HSE06 hybrid DFT predicts that orthorhombic BaN<sub>8</sub>OSi<sub>6</sub> [Imm2, no. 44] (under biaxial strain of -3.6% in the (001) plane) has a calculated energy gap of 5.58 eV.

PBEsol+D3 predicts that cubic CdMg<sub>3</sub>Te<sub>4</sub> [P-43m, no. 215] has a calculated energy gap of 1.75 eV. In the lab, CdMg3Te4 (alloy, F-43m) shows a band gap of 2.8 eV (film).

HSE06@PBE predicts that cubic perovskite CsF<sub>3</sub>Hg has a calculated energy gap of 2.53 eV.

HSE06 hybrid DFT gives monoclinic Br<sub>4</sub>LiNaSr [Cm, no. 8] a calculated energy gap of 5.45 eV.

r2SCAN meta-GGA gives Ca2LuS3 [P-3m1] a calculated energy gap of 0.00 eV.

WC gives cubic F<sub>6</sub>K<sub>2</sub>MgZn [Fm-3m, no. 225] a calculated energy gap of 5.64 eV.

HSE06 hybrid DFT predicts that trigonal Al<sub>2</sub>Ga<sub>3</sub>Sc [P-3m1, no. 164] (in the YGa<sub>3</sub>Al<sub>2</sub> lattice) has a calculated energy gap of 0.00 eV.

HSE06 hybrid DFT gives BePbZn2S4 [I-42m] a calculated energy gap of 1.73 eV.

TASK gives 4H-SiC [P63mc] (at 7.5 GPa) a calculated energy gap of 2.96 eV. As measured, SiC (4H, P63mc) at ambient pressure has a band gap of 3.2 eV (scanning tunnelling spectroscopy).

HISS+SOC predicts that AlBNSb [Pmm2] has a calculated energy gap of 0.00 eV.

optB88-vdW gives tetragonal IrRuSi<sub>2</sub>Y [I-4m2, no. 119] a calculated energy gap of 0.00 eV.

DFT (PBEsol) gives monoclinic CGe<sub>2</sub>Si<sub>2</sub> [Cm, no. 8] a calculated energy gap of 0.00 eV.

r2SCAN meta-GGA predicts that rhombohedral C<sub>5</sub>Si<sub>4</sub>Sn [R3m, no. 160] has a calculated energy gap of 0.74 eV.

HSE06 hybrid DFT predicts that orthorhombic RuTa<sub>5</sub> [Cmmm, no. 65] (uniaxial strain ∥ [100]: +4.5%) has a calculated energy gap of 0.00 eV.

HSE06 hybrid DFT gives trigonal CHf<sub>2</sub>N<sub>5</sub>V<sub>4</sub> [P3m1, no. 156] a calculated energy gap of 0.00 eV.

DFT-LDA gives tetragonal scheelite lutetium niobate a calculated energy gap of 3.79 eV.